MnSO4 (Cmcm, No. 63) (ferromagnetic order) was studied in DFT (r2SCAN), where its a equals 5.280 Å, its lattice parameter b equals 8.050 Å, its c equals 6.780 Å, its ρ equals 3.480 g/cm^3 and its avg. NN distance rNN equals 1.577 Å. Experimentally, MnSO4 (Cmcm) has a = 5.267, b = 8.046, c = 6.848 Å (diffraction, on the paper's own axes). Experimentally, MnSO4 (α, Cmcm) has a density of 3.46 g/cm³ (X-ray density, from lattice constants). Within r2SCAN+D3(BJ), VOCl3 (P42/mnm) (at 1.5 GPa) is found to have an a of 10.33 Å, a c of 3.546 Å, a ρ of 3.040 g/cm^3, an avg. NN distance rNN of 2.062 Å and an average V-site bond length (2 nearest neighbors) of 1.779 Å. MoNaS3 (Pm-3m, No. 221) (under an applied pressure of 3 GPa) was studied in DFT-LDA, where its a equals 4.614 Å, its ρ equals 3.636 g/cm^3, its avg. NN distance rNN equals 2.498 Å, its minimum distance from S to its nearest neighbors equals 2.307 Å, its maximum first-shell S–neighbour separation r_max equals 2.307 Å and its volume strain εV equals -2.849 %. Ni3CoSi8 (C2/m, No. 12) (uniaxial strain ∥ [010]: +1.5%) was studied in DFT (PBEsol), where its a equals 12.55 Å, its lattice parameter b equals 3.849 Å, its c equals 6.506 Å, its ρ equals 4.944 g/cm^3, its avg. NN distance rNN equals 2.302 Å and its minimum distance from Si to its nearest neighbors equals 2.287 Å.